Calculated properties

- Y$_{2}$BiO$_{2}$ (space group I4/mmm, #139), uniaxially strained by +4.5% along [100], zero transverse strain: PET-OMat-S (machine-learned potential) (remark: without LO-TO splitting) highest optical phonon frequency at Γ 496 cm⁻¹
- GaPS2Se2 (space group P1): r2SCAN static dielectric constant κ 8.5
- Sr$_{2}$ScNbO$_{6}$ (space group Fm$\bar{3}$m, #225): HSE06 calculated density 5.160 g/cm3, average nearest-neighbor distance ⟨d$_{NN}$⟩ 2.156 Å, a 8.075 Å, avg. NN distance at the Sr site (12 neighbors) 2.856 Å
- BaWS$_{4}$ (space group I4$_{1}$/a, #88): HSE06 calculated density 4.288 g/cm3, average nearest-neighbor distance ⟨d$_{NN}$⟩ 2.363 Å, a 6.504 Å, length of lattice vector c 16.45 Å, avg. NN distance at the Ba site (8 neighbors) 3.306 Å
- Ti$_{2}$NSb (space group R3m, #160): HSE06 average volume per atom 14.2 A^3/atom
- Ni3In2Se2 (space group R-3m), at 8 GPa: PBEsol average volume per atom 15.4 A^3/atom
- In (space group I4/mmm), +3% biaxial strain in the (100) plane, other dimensions held: HSE06 average DOS within approximately ±0.2 eV of the Fermi level 0.396 states/eV per atom, Fermi-surface average of v$_{F}$ 16.80 10⁵ m/s
- Li4HgN2 (space group R-3m): PBEsol on HSE06 bands + spin-orbit coupling isotropic average of the electron mobility at room temperature 198.3 cm²/Vs, in-plane (basal) electron mobility at room temperature 243.2 cm²/Vs, c-axis electron mobility μ$_{n}$ (300 K) 108.4 cm²/Vs, hole mobility at room temperature averaged over x, y and z 40.95 cm²/Vs, mobility of holes parallel to the basal plane at room temperature 39.08 cm²/Vs, c-axis hole mobility at room temperature 44.67 cm²/Vs
- TlGaCl$_{2}$F$_{4}$ (space group C2/m, #12): r2SCAN theoretical min. direct gap 1.753 eV
- Mn$_{3}$Al$_{2}$Sn (space group P$\bar{3}$m1, #164): PBEsol incompressibility 165 GPa
- TiAuZn (space group P4mm): HISS average volume per atom 16.2 A^3/atom
- Ta$_{8}$Cd (space group I4/mmm, #139): PET-OMat-S (machine-learned potential) incompressibility 170 GPa
- gamma-InSe (space group R3m), +2.4% biaxial strain in the (0001) plane, other dimensions held: r2SCAN+D3(BJ) (remark: without LO-TO splitting) highest optical phonon frequency at Γ 218 cm⁻¹; vs observed: unstrained InSe (gamma (layered), R3m): highest zone-centre phonon 227 cm⁻¹ (Raman)
- Sn$_{2}$Se$_{3}$Te (space group P3m1, #156): r2SCAN+D3(BJ) calculated density 5.988 g/cm3, average nearest-neighbor distance ⟨d$_{NN}$⟩ 2.761 Å, a 3.893 Å, length of lattice vector c 12.72 Å, avg. NN distance at the Sn site (6 neighbors) 2.774 Å
- Ta$_{4}$CuAu$_{2}$ (space group Cmmm, #65), cell parameters taken from Ta$_{4}$CuNi$_{2}$: r2SCAN (remark: without LO-TO splitting) highest optical phonon frequency at Γ 376 cm⁻¹
- NaZn$_{2}$AlS$_{4}$ (space group I$\bar{4}$2m, #121): optB88-vdW theoretical bandgap 2.38 eV
- Cd$_{4}$ZnSTe$_{4}$ (space group R3m, #160): HSE06 minimum optical phonon frequency ω$_{min}$ at the Γ point (imaginary modes negative) 23.20 cm⁻¹
- MgCu$_{2}$SnTe$_{4}$ (space group P$\bar{4}$2m, #111): PET-OMat-S (machine-learned potential) average volume per atom 30.7 A^3/atom
- ScHf$_{2}$Pt$_{3}$ (space group P4/mmm, #123): PBEsol formation energy from the elements -1.03 eV per atom
- ZrTa$_{2}$Ru (space group P4mm, #99): PBEsol room-temperature resistivity 13.9 μΩ cm
- Hf$_{2}$RhCu$_{3}$ (space group P4mm, #99): MACE-MPA-0 (machine-learned potential) stiffness matrix element C44 57.79 GPa, Poisson's ratio (Hill) 0.323
- Zr$_{3}$IrRh$_{2}$Zn$_{3}$ (space group P$\bar{6}$2m, #189): PBEsol formation energy from the elements -0.61 eV per atom
- MgZn3O4 (space group Pmm2): PBEsol average volume per atom 11.8 A^3/atom
- InGaN$_{2}$ (space group I$\bar{4}$2d, #122), ε$_{biax}$ = -1% in the (001) plane: HSE06 theoretical min. direct gap 1.557 eV; vs observed: In0.5Ga0.5N (alloy, wurtzite, P63mc): band gap 1.75 eV (film, 295 K, optical absorption)
- HfO2 (space group Pca21), -2% biaxial strain in the (001) plane: PBEsol average volume per atom 10.7 A^3/atom; vs observed: unstrained HfO2 (P21/c): volume 11.53 Å³/atom (diffraction)
- KRbIn2As2O (space group Cm): HSE06 shortest K–neighbor distance in the first coordination shell 2.945 Å, longest K bond length in the first coordination shell 2.945 Å
- In$_{4}$PBiSb$_{2}$ (space group R3m, #160): LAK (remark: doubtful: it includes the strain energy of another functional's geometry) formation energy from the elements -0.25 eV per atom
- TaSnSe2 (space group P-6m2): MS-PBEl theoretical bandgap 0.00 eV
- MgTi3C (space group Pm-3m): PBEsol intraband plasma frequency ω$_{p}$ (isotropic average) 3.370 eV, mean ρ$_{0}$ × λ over crystal directions 14.50 10⁻¹⁶ Ω m², Poisson's ratio (Hill) 0.203, polycrystalline longitudinal elastic wave velocity v$_{l}$ 8.387 km s⁻¹, shear sound speed (polycrystalline) 5.117 km s⁻¹, Debye characteristic temperature from elastic data 682.2 K
- SiO2 (space group C2221), +4.5% uniaxial strain along [001]: PBEsol static dielectric constant κ 3.9; vs observed: unstrained SiO2 (phase not stated): static permittivity 3.9
- TiAuAl (space group I4mm, #107): PET-OMAD-S (machine-learned potential) stiffness matrix element C44 82.47 GPa, Poisson's ratio (Hill) 0.325, polycrystalline longitudinal elastic wave velocity v$_{l}$ 4.567 km s⁻¹, shear sound speed (polycrystalline) 2.326 km s⁻¹, Debye characteristic temperature from elastic data 308.8 K
- spinel cadmium indate, ε$_{biax}$ = -2.4% in the (111) plane: MACE-MPA-0 (machine-learned potential) E$_{strain}$ 11.84 meV atom⁻¹, average in-plane normal stress (+ tensile, − compressive) -5.598 GPa